Compound, Symmetry, System, Functional, Remark, Result, measured
TiMoRh3Co3, P4mm, +0.8% biaxial strain in the (001) plane, PBE, -, density of states within about 0.2 eV of the Fermi energy 0.835 states/eV per atom, -
Pb2AlNbO6, "P4/mmm, tetragonal", uniaxial strain ∥ [110]: +2%, PBE, -, ⟨ε⊥⟩ -0.531 %, -
Nb2ZrMoO8, "Pmm2, orthorhombic", uniaxial strain ∥ [010]: +3%, revPBE, "doubtful: the cells may be in different spin or electronic states, so their differences needn't come from the stated change", density of states within about 0.4 eV of the Fermi energy 0.567 states/eV per atom; degree of spin polarisation around EF -12.28 %; maximum local spin moment 1.120 Bohr magnetons, -
Ge3S4Se2, P-3m1, -, rev-vdW-DF2, doubtful: it includes the strain energy of another functional's geometry, E_f -0.25 eV per atom, -
MgCd2Se3, P3m1, P3m1 order with 33% unlike pairs, HSE06, -, theoretical bandgap energy 1.89 eV, -
MnZn, "Pm-3m, cubic", -, PBEsol, -, volumetric mass density 7.852 g/cm³; mean distance to the closest neighbouring atom 2.547 Å; a 2.941 Å; average of the 8 shortest interatomic distances from the Mn site 2.547 Å, a = 3.07 Å (diffraction)
VMoN2, "P-6m2, hexagonal", "biaxial ε∥ = -0.5%, (0001) plane", PBEsol, -, lattice strain perpendicular to the (0001) planes 0.268 %, -
Cs2LuTa2O8, "P4/mmm, tetragonal", -, PBE, -, E_f -2.43 eV per atom, -
ordered MoS1.75Se0.25, "Cm, monoclinic", -, PBEsol, -, mh* (harmonic average over directions) 0.744 m0, -
Sc2AlN3, "P-3m1, trigonal", uniaxial strain ∥ [11-20]: -1%, rVV10, -, "total energy per atom referenced to zero strain 1.154 meV/atom; uniaxial stress (+ tensile, − compressive) -3.521 GPa", -
AgInMo2O8, "I-4, tetragonal", 15 GPa, PBEsol, -, theoretical bandgap energy 0.65 eV, "AgInMo2O8 (phase not stated): optical gap 2.25 eV (powder, nanostructure, hydrothermal nanosheets, UV-vis diffuse reflectance)"
PdAs2O6, P-31m, -, PBE, without LO-TO splitting, maximum zone-center phonon frequency (no LO-TO splitting) 642 1/cm, -
Cr3Fe2PdO8, C2/m, -, PBE+U, -, E_f -1.85 eV per atom, -
NaLiClI, "R3m, rhombohedral", -, HSE06@PBE, -, theoretical bandgap energy 4.18 eV, -
Si, "P63/mmc, hexagonal", -, PBEsol, doubtful, average electron speed at the Fermi level 14.41 10⁵ m/s, -
AuAlMn3O8, "Cm, monoclinic", -, PBEsol, -, mean atomic volume 10.3 Å³ per atom, -